Calculated properties

r2SCAN predicts that Cr2Rh5 (C2/c) has a bulk modulus of 221 GPa.
r2SCAN predicts that CaMoB3 (P2_1/m) has a bulk modulus of 175 GPa.
r²SCAN+U gives KCuPO4·H2O (P2_1/c) a bulk modulus of 31 GPa.
Experiment gives MgSO4 (Cmcm) a bulk modulus of 64.11 GPa (neutron powder diffraction to 6.4 GPa at room temperature). r²SCAN+rVV10 predicts that β-magnesium sulphate has a bulk modulus of 80 GPa.
In the lab, La2O3 (P-3m1) shows a bulk modulus of 113 GPa (powder, high-pressure equation of state). r²SCAN+U predicts that cubic La2O3 (Ia-3) has a bulk modulus of 119 GPa.
r2SCAN gives ZnZrN2 (I41/amd) a bulk modulus of 179 GPa.
When YAsO4 (I41/amd) is measured, the bulk modulus is 142 GPa (zircon, powder, 300 K, high-pressure XRD). r2SCAN predicts that zircon-type yttrium arsenate (I4_1/amd) has a bulk modulus of 140 GPa.
r2SCAN predicts that TiSn9O20 (C2/m) has a bulk modulus of 210 GPa.
r2SCAN predicts that lithiated spinel lithium manganese(III) oxide has a bulk modulus of 113 GPa.
r²SCAN+U+rVV10 gives Tutton's salt K2Zn(SO4)2·6H2O a bulk modulus of 31 GPa.
r2SCAN gives ZnSb2O5 (Pbca) a bulk modulus of 109 GPa.
r²SCAN+rVV10 gives CsCu2P (I4_1/amd) a bulk modulus of 38 GPa.
r2SCAN gives CsBeAsO4 (Pna2_1) a bulk modulus of 56 GPa.
r²SCAN+rVV10 predicts that half-Heusler ZrPdSn has a bulk modulus of 133 GPa.
r2SCAN predicts that Mn3Fe5 (Cmmm) has a bulk modulus of 121 GPa.
r2SCAN predicts that orthorhombic perovskite strontium hafnate (Pnma) has a bulk modulus of 167 GPa.
r2SCAN predicts that YScO2(O2) (Cm) has a bulk modulus of 172 GPa.
r2SCAN gives LiAlSi3O8 (P-1) a bulk modulus of 72 GPa.
r2SCAN gives Sr3Ni7N4 (Immm) a bulk modulus of 108 GPa.
r2SCAN gives V5C2 (C2/c) a bulk modulus of 264 GPa.
PBEsol predicts that BaMo6S8 Chevrel phase has a bulk modulus of 64 GPa.
r2SCAN gives Ca2BeN2 (I4/mmm) a bulk modulus of 93 GPa.
r²SCAN+rVV10 gives monoclinic CsSnCl3 (P21/c) a bulk modulus of 12 GPa.
r²SCAN+rVV10 gives TlYSe2 (R-3m) a bulk modulus of 46 GPa.
r2SCAN gives HfMn (Pm-3m) a bulk modulus of 67 GPa.